Simulation summary

Formula  Symmetry  Method  Result  observed
Ca2Au2Ga3  C2/m  DFT (r2SCAN)  elastic constant (C11) 114 GPa; elastic constant (C12) 51.2 GPa; elastic constant (C13) 41.3 GPa; elastic constant (C22) 125 GPa; elastic constant (C23) 56.9 GPa; elastic constant (C33) 100 GPa  -
Hf4O  R-3  DFT (r2SCAN)  formation energy -1.18 eV per atom  -
ScPtGaGe  Cmc21  DFT (r2SCAN)  reflectance (450 nm) 51 %; reflectance (550 nm) 51 %; reflectance (633 nm) 53 %; reflectance (650 nm) 53 %  -
Sc₃RuCu₂  Cmmm, #65  DFT (r2SCAN)  formation energy -0.41 eV per atom  -
C14H12ClN3OS  P-1  r2SCAN+rVV10  electrons per atom (filled shells, N 2p) 3.5; band centre from the valence band top (filled shells, N 2p) -5.40 eV; electrons per atom (filled shells, S 3p) 4.4; band centre from the valence band top (filled shells, S 3p) -1.41 eV; electrons per atom (filled shells, Cl 3p) 5.1; band centre from the valence band top (filled shells, Cl 3p) -3.61 eV  -
Li₂BeSiO₄  C222₁, #20  hybrid DFT (HSE06)  calculated least direct gap 7.69 eV; calculated band gap with spin-orbit coupling 7.69 eV  -
1T-HfSe2  P-3m1  GW (G₀W₀@r2SCAN)  calculated band gap 1.50 eV  band gap = 1.1 eV
AgC₂N₅  P2₁/c, #14  r2SCAN shifted to the HSE06 gap  refractive index at long wavelengths 1.88; electronic permittivity 3.55; refractive index at 589 nm 1.93; birefringence at long wavelengths 0.519; birefringence at 589 nm 0.566; Abbe number 27  -
C₁₆H₁₀AgClN₄O₆  P-1, #2  r2SCAN+rVV10  electrons per atom (filled shells, Ag 4d) 9.9; band centre from the valence band top (filled shells, Ag 4d) -1.27 eV; electrons per atom (filled shells, C 2p) 2.6; band centre from the valence band top (filled shells, C 2p) -4.84 eV; electrons per atom (filled shells, O 2p) 4.6; band centre from the valence band top (filled shells, O 2p) -3.85 eV  -
Mn3CrO6  R-3  r2SCAN+U shifted to the HSE06 gap  calculated onset above band gap 0.01 eV; onset of direct absorption at 10 per μm 2.45 eV; direct absorption at 589 nm 0.87 per μm; efficiency of an ideal solar cell 0.5 μm thick by direct absorption 20.0 %  -
Bi₁₂AlO₂₀  I23, #197  DFT (r2SCAN)  plasma frequency 1.01 eV; rms Fermi velocity 1.23 ×10⁵ m/s; resistivity times mean free path 62.5 ×10⁻¹⁶ Ω m²  -
Na₂TlMnCl₈  P-1, #2  r2SCAN+U+rVV10  hole mass (at 7° from b) 2.4 m_e; hole mass (at 10° from c) 4.5 m_e; hole mass (at 9° from the normal to the bc plane) 25 m_e  -